Calculated properties

Calculations on GdLuO2(O2) (Cm, monoclinic) (temperature: 300) with Boltzmann equation in r2SCAN (remark: without scattering by spins) yield an isotropic average of the lattice thermal conductivity at 300 K at the r2SCAN level of 14.8 W/m-K, a κ_lat along the lowest-conductivity axis (T = 300 K, BTE, r²SCAN) of 12.98 W/m-K and a r2SCAN Boltzmann-transport lattice thermal conductivity anisotropy (highest/lowest direction) at 300 K of 1.23.

Calculations on Li2Ni9Si3O16 (Cm, monoclinic) with r2SCAN meta-GGA yield a formation energy of -1.8 eV atom⁻¹.

Calculations on SiTe2 (R-3m, rhombohedral) with r2SCAN+D4 yield an interlayer slip barrier per unit area of 1.72 meV Å⁻² and an interlayer sliding barrier (at the harder gap if there are two) of 1.72 meV Å⁻².

Calculations on BaPbLuTaO6 (R3) with r2SCAN meta-GGA yield a volume per atom of 15 A^3/atom.

When MgO (Fm-3m) is measured, the volume is 9.33 Å³/atom (diffraction). With HSE06 hybrid DFT, we obtain for MgO (F-43m) a volume per atom of 12 A^3/atom.

With Boltzmann equation in r2SCAN, we obtain for Gd2GeO5 (P2_1/c, monoclinic) (remark: without scattering by spins) a lattice thermal conductivity anisotropy κ_max/κ_min at 300 K (r2SCAN) of 1.7, a minimum over directions of the r2SCAN lattice thermal conductivity (LTC) at 300 K of 1.46 W/m-K and a r2SCAN BTE lattice thermal conductivity at 300 K, averaged over x, y and z of 2.14 W/m-K.

Calculations on CaTmS2 (Fd-3m, cubic) with r2SCAN meta-GGA yield a plasma energy (minimum over polarisation directions) of 4.63 eV, a principal plasma energy ratio ħω_p,mid/ħω_p,max of 1, a solar absorptance of a flat surface of 42 %, a visible light transmission (VLT) at 200 nm film thickness of 7 %, a LSPR quality factor −ε′/ε″ (λ = 555 nm) of 0.15 and a reflectance (555 nm) of 21 %.

Calculations on CaRe4B4 (P42/n) with r2SCAN meta-GGA yield a bulk modulus B0 of 258 GPa.